DFT results

With r²SCAN, we obtain for orthorhombic ScCu6Zn6 (Immm) a volume of 13 Å³/atom.

With r2SCAN+rVV10, we obtain for monoclinic AgSbTe (C2/m) a states at the Fermi level of 0.21 per eV per atom.

With r²SCAN, we obtain for orthorhombic Ti6Rh5Au (Immm) a volume of 15 Å³/atom.

With r²SCAN, we obtain for tetragonal Ca2Cu3AgAs4 (P-4m2) a states at the Fermi level of 0.31 per eV per atom.

Calculations on monoclinic C7H6F2 (P21/c) with r2SCAN+rVV10 shifted to the HSE06 gap yield an onset of direct absorption at 1 per μm of 5.34 eV, a calculated onset above band gap of 0.03 eV, an onset of direct absorption at 10 per μm of 5.50 eV, a direct absorption at 589 nm of 0.00 per μm and an efficiency of an ideal solar cell 0.5 μm thick by direct absorption of 0.0 %.

Calculations on orthorhombic SrCaSnN (Cmcm) with r²SCAN yield a quadrupole coupling size (Ca) of 4.76 MHz, a highest NQR line (Ca) of 1.01 MHz, a field gradient Vzz (Sn) of -8.03 ×10²¹ V/m², a field gradient's asymmetry (Sn) of 0.79, a field gradient Vzz (N) of -0.94 ×10²¹ V/m² and a field gradient's asymmetry (N) of 0.27.

With r²SCAN, we obtain for tetragonal Ni4PtZn5 (P4/mmm) a volume of 12 Å³/atom.

Calculations on monoclinic Pr3OsI3 (P21/m) with r2SCAN+rVV10 yield a mean Bader basin volume (Pr) of 23.1 Å³, a mean Bader basin volume (Os) of 34.9 Å³ and a mean Bader basin volume (I) of 47.8 Å³.

With r2SCAN+U, we obtain for hexagonal NaU3O8 (P-62m) a field gradient Vzz (Na) of 0.84 ×10²¹ V/m², a field gradient's asymmetry (Na) of 0.00, a quadrupole coupling size (Na) of 2.12 MHz and a highest NQR line (Na) of 1.06 MHz.

With r2SCAN+rVV10, we obtain for tetragonal Cs2SrCuCl6 (I4/mmm) a mean electron effective mass of 18.00 m_e.

Calculations on tetragonal MnNi2Cu (P4/mmm) with r²SCAN yield a states at the Fermi level per eV per atom of its element (Mn 3d) of 0.26, a states at the Fermi level per eV per atom of its element (Ni 3d) of 0.50 and a states at the Fermi level per eV per atom of its element (Cu 3d) of 0.15.

With r²SCAN, we obtain for tetragonal LiHfAu (P4/nmm) a states at Fermi level with spin-orbit coupling of 0.57 per eV per atom.

Calculations on tetragonal Y2Pt4Zn3Ga (P-4m2) with r²SCAN yield a unscreened plasma energy of free electrons of 4.96 eV, a least unscreened plasma energy over polarisations of 4.51 eV, a lowest plasmon of 13.34 eV, a plasmonic quality −ε1/ε2 at 633 nm of 0.65, a sunlight absorbed by an opaque piece of 35 % and a daylight through a 10 nm film of 34 %.

Calculations on monoclinic Cu2PuI8 (C2/m) with r2SCAN+U+rVV10 yield a nearest neighbours (Cu–I) of 2.54 Å and a nearest neighbours (Pu–I) of 2.98 Å.

With r²SCAN, we obtain for orthorhombic BaNdSn2S6 (Pmc21) a volume of 24 Å³/atom. As measured, it has a volume of 23.46 Å³/atom (153 K, diffraction).

With r²SCAN, we obtain for NiRuP (P4/nmm) a field gradient Vzz (Ni) of -1.07 ×10²¹ V/m², a field gradient's asymmetry (Ni) of 0.36, a quadrupole coupling size (Ni) of 4.20 MHz, a highest NQR line (Ni) of 2.15 MHz, a field gradient Vzz (Ru) of 2.56 ×10²¹ V/m² and a field gradient's asymmetry (Ru) of 0.47.

With HSE, we obtain for triclinic Rb2TlTiI6 (P-1) a sizes of the largest moments within atomic spheres (Ti) of 0.93 μB.

Calculations on rhombohedral Cu2RuCl6 (R-3) with r2SCAN+rVV10 yield an electrons per atom (filled shells, Cu 3d) of 9.6, a band centre from the Fermi level (filled shells, Cu 3d) of -1.30 eV, an electrons per atom (filled shells, Ru 4d) of 6.5, a band centre from the Fermi level (filled shells, Ru 4d) of -2.88 eV, an electrons per atom (filled shells, Cl 3p) of 5.4 and a band centre from the Fermi level (filled shells, Cl 3p) of -3.79 eV.

Calculations on monoclinic CeCuF5 (C2/c) with r²SCAN yield a formation energy of -3.2 eV/atom.

Calculations on orthorhombic W11MoO36 (Pmmm) with r2SCAN shifted to the HSE06 gap yield a refractive index at long wavelengths of 2.47, an electronic permittivity of 6.12, a refractive index at 589 nm of 2.76, a birefringence at long wavelengths of 0.093, a birefringence at 589 nm of 0.212 and an onset of direct absorption at 1 per μm of 2.68 eV.

With r2SCAN+U shifted to the HSE06 gap, we obtain for triclinic LiCoP2O7 (P1) an onset of direct absorption at 1 per μm of 3.01 eV, a calculated onset above band gap of 0.02 eV, an onset of direct absorption at 10 per μm of 3.11 eV, a direct absorption at 589 nm of 0.00 per μm and an efficiency of an ideal solar cell 0.5 μm thick by direct absorption of 4.5 %.

Calculations on orthorhombic DyRhZn (Pnma) with r²SCAN yield a mean Bader basin volume (Dy) of 16.4 Å³, a mean Bader basin volume (Rh) of 23.4 Å³ and a mean Bader basin volume (Zn) of 15.6 Å³.

With r²SCAN, we obtain for La8AuGa2 (C2/m) a states at Fermi level with spin-orbit coupling of 0.87 per eV per atom.

Calculations on tetragonal Y3CuAg2 (P4/mmm) with r²SCAN yield a field gradient Vzz (Cu) of 0.55 ×10²¹ V/m², a field gradient's asymmetry (Cu) of 0.00, a quadrupole coupling size (Cu) of 2.91 MHz, a highest NQR line (Cu) of 1.46 MHz, a field gradient Vzz (Ag) of -0.52 ×10²¹ V/m² and a field gradient's asymmetry (Ag) of 0.00.